DFT results

| compound | symmetry | case | expt. | theory | remark | ε(0) |
|---|---|---|---|---|---|---|
| rhombohedral FLaS | R-3m, No. 166 | - | - | DFT (PBEsol) | - | 15.1 |
| w-BN | P6_3mc, No. 186 | - | BN (phase not stated): static permittivity 4.2 (ceramic, at 60 Hz) | DFT-LDA | - | 6.7 |
| tetragonal SrSc2S4 (strontium scandium sulfide) | I422, No. 97 | at the lattice parameters of SrAl2S4 | - | r2SCAN+D3(BJ)-ATM | - | 10.6 |
| SrS2 | C2/c | - | - | r2SCAN meta-GGA | - | 9.2 |
| monoclinic CdSSe5Zn5 | Cm, No. 8 | +2.4% shear deformation between [001] and [010] | - | DFT (PBEsol) | doubtful | 10.1 |
| monoclinic In2TaNbO8 (indium tantalum niobium oxide) | P2, No. 3 | - | - | DFT (PBEsol) | - | 19.5 |
| cubic Ba2O6SbSc | Fm-3m, No. 225 | biaxially strained by +0.75% in the (001) plane | unstrained Ba2O6SbSc (tetragonal): static permittivity 24.3 (at 1 MHz) | N12 | - | 23.0 |
| orthorhombic NaCuSe (sodium copper selenide) | Cmcm, No. 63 | under an applied pressure of 4 GPa | - | DFT (PBEsol) | - | 11.1 |
| monoclinic BaBiMg2Sb | Cm, No. 8 | - | - | r2SCAN meta-GGA | - | 15.4 |
| monoclinic ZnWO4 (zinc tungsten oxide) | P2/c, No. 13 | +2.4% axial strain along [001] at fixed cross-section | unstrained ZnWO4 (P2/c): static permittivity 15 (microwave permittivity) | DFT (PBEsol) | - | 21.2 |
| rhombohedral Al4As3P | R3m, No. 160 | - | - | DFT (PBEsol) | - | 11.3 |
| SrTa2O6 | C2/m | - | SrTa2O6 (phase not stated): static permittivity 110 | r2SCAN meta-GGA | - | 12.2 |